{"compound": "beta-Ga2O3", "system": "ε_biax = +2.4% in the (100) plane, all other strains zero", "measured": "unstrained Ga2O3 (β, C2/m): highest zone-centre phonon 763 cm⁻¹ (298 K, Ag(10), highest Raman-active mode)", "method": "GGA-PBEsol", "remark": "without LO-TO splitting", "highest Γ-point phonon frequency [cm⁻¹]": 689}
{"compound": "BeZnSi2Sb2P2", "space_group": "C2, No. 5", "method": "GGA-PBEsol", "orientationally averaged effective hole mass (harmonic average) [m0]": 0.190, "G_VRH [GPa]": 45.37, "Young's modulus (Voigt–Reuss–Hill average) [GPa]": 112.9, "frequency of the highest optical mode at Γ in the computed cell [cm⁻¹]": 509.3, "excess enthalpy over a mechanical mixture of I-4 BeZnSi2P4 and I-4 BeZnSi2Sb4 [meV/atom]": 74.51, "ν_H": 0.245}
{"compound": "BaSr2TiSn2O9", "space_group": "P3m1", "method": "GGA-PBEsol", "remark": "doubtful", "orientationally averaged effective hole mass (harmonic average) [m0]": 1.060}
{"compound": "γ-Y2Si2O7", "measured": "Y2Si2O7 (C2/m): volume 12.91 Å³/atom (100 K, diffraction)", "method": "SevenNet-0 (machine-learned potential)", "V/N [Å3/atom]": 13.3}